Computed values

We ran r2SCAN+SOC on Na2TlPSe4 [I-42m, tetragonal] and found that its effective mass of electrons is 1.53 mₑ.
We ran GFN1-xTB (tight binding) on In2GaN3 [P-3m1, trigonal] (under biaxial strain of -1% in the (0001) plane) and found that its strain energy is 1.612 meV/atom and its average in-plane normal stress (+ tensile, − compressive) is -2.076 GPa.
When K2CdBr4 [C2/m, monoclinic] is calculated with PBEsol, the E_f is -1.48 eV per atom.
When Cu2ZnSnSe4 [Pmn21] is calculated with LAK (remark: doubtful: it includes the strain energy of another functional's geometry), the E_f is -0.49 eV per atom. Measurements on Cu2ZnSnSe4 (I-4) find a formation enthalpy of -391.91 kJ/mol (298 K, calorimetry from elements).
We ran PBEsol on MgHfSe3 [R-3, rhombohedral] and found that its minimum optical phonon frequency ω_min at the Γ point (imaginary modes negative) is 61.47 cm^-1, its mean clamped-ion dielectric constant is 9.842, its mean long-wavelength refractive index is 3.137 and its birefringence Δn (ne − no) is -0.118.
When AlB2-type ScB2 [P6/mmm, hexagonal] is calculated with r2SCAN+D3(BJ), the atomic volume is 9.9 Å3/atom. When ScB2 (P6/mmm) is measured, the volume is 10.08 Å³/atom (diffraction).
We ran OFR2 on SrMg2PtIn [I4mm, tetragonal] and found that its atomic volume is 24.1 Å3/atom.
We ran HSE06 on Na2HfAs2 [P-3m1, trigonal] (lattice parameters set to Na2ThAs2 values) and found that its computed energy gap is 0.77 eV.
When Be3Hg5S6Se2 [P3m1, trigonal] is calculated with HSE06, the E_f is -0.43 eV per atom.
When Mn2NiAl3 [P4/mmm] is calculated with PBEsol, the atomic volume is 12.3 Å3/atom.
We ran SG4 on PtAu3 [C2/m, monoclinic] and found that its atomic volume is 16.4 Å3/atom.
We ran r²SCAN on Sc2InF7 [Cmmm] and found that its E_f is -3.77 eV per atom.
We ran rSCAN on MnAl [Pm-3m, cubic] (under biaxial strain of -0.8% in the (110) plane) and found that its computed energy gap is 0.00 eV.
We ran r²SCAN on LiMgInO3 [Imm2, orthorhombic] and found that its E_f is -2.33 eV per atom.
We ran DD-r2SCANH on LiYOSe [R3m] and found that its computed energy gap is 3.75 eV.
We ran LDA on Sr2AuO2Br [R-3m, rhombohedral] (remark: doubtful) and found that its directionally averaged hole effective mass (harmonic mean) is 5.710 mₑ.